Cd2ZnS2Te in Cm was studied in Stillinger-Weber (force field), where its G_VRH equals 32.28 GPa, its isotropic Young's modulus in the Voigt–Reuss–Hill (VRH) scheme equals 82.89 GPa, its Voigt-Reuss-Hill Poisson ratio ν_VRH equals 0.284, its longitudinal wave velocity of the polycrystalline aggregate equals 4.548 km s⁻¹, its polycrystalline transverse sound velocity equals 2.497 km s⁻¹ and its θD^el equals 280.6 K.

La4Sc in I4/mmm was studied in PBEsol, where its elastic tensor component C33 equals 45.95 GPa, its elastic tensor component C44 equals 26.23 GPa, its Voigt-Reuss-Hill Poisson ratio ν_VRH equals 0.217, its longitudinal wave velocity of the polycrystalline aggregate equals 3.054 km s⁻¹, its polycrystalline transverse sound velocity equals 1.837 km s⁻¹ and its θD^el equals 191.2 K.

Within rev-vdW-DF2, a neutral vacant aluminum site (next to 4 P) in GaAl5P3Sb3 in Pmm2 (24-atom cell, from the pure elements) (remark: doubtful: it includes the strain energy of another functional's geometry) is found to have an E_form of 4.25 eV.

Within r2SCAN, Ag2CrO2 in P-3m1 is found to have a cell volume per atom of 13.0 Å^3/atom.

Within HSE06, YPdAl(001) surface in Pnma (15.3 Å film) is found to have a calculated bandgap energy of 0.00 eV.

Palladium incorporated on the rhodium sublattice in RhCo2Ni3Al6 in P4mm (1 in 4) was studied in PBEsol, where its electronic DOS in a window of about ±0.4 eV centered on the Fermi energy equals 0.469 states/eV per atom and its maximum atom-resolved spin moment equals 0.000 μ_B.

Ni6In2C(111) surface in Fm-3m (8.6 Å film) was studied in r2SCAN, where its surface energy σ equals 1.44 J/m².

Within HSE06, Mg2Ru2P(100) surface in P4/mbm (6.0 Å film) is found to have a calculated bandgap energy of 0.00 eV.

Neutral interstitial tin in SnSi3 in P-4m2 (32-atom cell, Si-rich) was studied in rSCAN (remark: doubtful: it includes the strain energy of another functional's geometry), where its E_form equals 3.56 eV.

Within HSE06, CaLaPd4Ge2(11-20) surface in P-6m2 (8.7 Å film) is found to have an electronic DOS in a window of about ±0.2 eV centered on the Fermi energy of 0.552 states/eV per atom.

The (110) surface of Ta8Au in I4/mmm (6.8 Å film) was studied in r2SCAN, where its surface energy σ equals 3.05 J/m².

Within PBEsol, the (100) surface of Mg2CuInS4 in I-42m (5.6 Å film) is found to have an ionization potential of 4.84 eV.

The (100) surface of InGa4AsSb4 in Imm2 (6.5 Å film) was studied in HSE06, where its average nearest-neighbor distance equals 2.592 Å, its film thickness (nucleus to nucleus) equals 4.853 Å and its minimum distance between any two atoms equals 2.429 Å.

Within PBEsol, a neutral vacant palladium site (13-fold site) in Pd4GaAl3 in R3 (32-atom cell) is found to have an electronic DOS in a window of about ±0.4 eV centered on the Fermi energy of 0.289 states/eV per atom.

Within HSE06, AgNiO2 (silver nickelate) in C2/c is found to have a maximum atom-resolved spin moment of 0.952 μ_B. Experiment gives AgNiO2 (2H hexagonal, charge-ordered sqrt3 x sqrt3 cell, P6322) an ordered moment of 1.522 μB (for Ni, 4 K, neutron powder diffraction).

A neutral vacant palladium site in La3Pd in Cmcm (24-atom cell) was studied in r2SCAN, where its electronic DOS in a window of about ±0.4 eV centered on the Fermi energy equals 1.330 states/eV per atom.

AlGa3Te10 in P1 was studied in PET-OMAD-S+D3(BJ) (machine-learned potential), where its G_VRH equals 20.58 GPa, its isotropic Young's modulus in the Voigt–Reuss–Hill (VRH) scheme equals 51.13 GPa, its ω_max(Γ) of the simulation cell equals 346.6 1/cm, its enthalpy of mixing ΔH_mix from the C2/m end members Al2Te5 and Ga2Te5 equals 1.051 meV atom⁻¹ and its Voigt-Reuss-Hill Poisson ratio ν_VRH equals 0.242.

RhCo2NiAg2 in P1 was studied in PBEsol, where its average nearest-neighbor distance around Ni (CN = 12) equals 2.610 Å.

Within r2SCAN, a neutral vacant platinum site in RhPtAl2 in Cmmm (32-atom cell, from the pure elements) is found to have an E_form of 1.74 eV.

full-Heusler MgPd2Sb was studied in LDA (remark: doubtful: it includes the strain energy of another functional's geometry), where its ΔHf equals -0.61 eV per atom.

Within PBEsol, vanadium incorporated on the hafnium sublattice in a sheet of HfTaS2Se2 (1 in 6) (remark: doubtful) is found to have an electron work function of 5.01 eV.

Within SCAN, CeOsSi3 in I4mm is found to have an electronic DOS in a window of about ±0.4 eV centered on the Fermi energy of 1.074 states/eV per atom.

Within PBEsol+D3(BJ), the (001) surface plane of KSbF6 (potassium hexafluoroantimonate(V)) in Fm-3m (9.0 Å film) is found to have a surface energy σ of 0.15 J/m².

Cd2HgSe2Te in Cm was studied in r2SCAN, where its length of lattice vector a equals 16.45 Å, its b-axis lattice constant equals 4.451 Å and its lattice constant c equals 10.57 Å.